A15 GaMo3 by MACE-MPA-0 (machine-learned potential) → volume 15.4 A^3/atom [observed: volume = 15.06 Å³/atom (30 K, diffraction)]
AlB2-type LuB2 by LDA → volume 10.6 A^3/atom [observed: volume = 11.26 Å³/atom (diffraction)]
AlBAs2 [R3m] by PBEsol → volume 18.2 A^3/atom
ordered Zr0.5Ti1.5N [Amm2] by PBE → volume 13.4 A^3/atom
zinc-blende BP, uniaxial strain ∥ [111]: +0.75% by r2SCAN → volume 11.7 A^3/atom [observed: unstrained BP (F-43m): volume = 11.77 Å³/atom (diffraction)]
intermetallic TiAl [P-3m1] by LDA → volume 16.0 A^3/atom
rutile GeO2 [P42/mnm] by PBEsol → volume 9.4 A^3/atom [observed: volume = 9.21 Å³/atom (diffraction)]
fluorite-type Ga2Au by r2SCAN → volume 18.9 A^3/atom [observed: volume = 18.57 Å³/atom (diffraction)]
cubic antiperovskite Na3OCl by PBEsol → volume 18.1 A^3/atom [observed: volume = 18.18 Å³/atom (diffraction)]
rock-salt LaP by LDA → volume 26.2 A^3/atom [observed: volume = 27.34 Å³/atom (diffraction)]
beta-ZnNi [Pm-3m] by PBE → volume 12.0 A^3/atom [observed: volume = 12.30 Å³/atom (diffraction)]
stishovite (SiO2), at a pressure of 2 GPa by PBEsol → volume 7.8 A^3/atom [observed: SiO2 (P42/mnm) at ambient pressure: volume = 7.75 Å³/atom (diffraction)]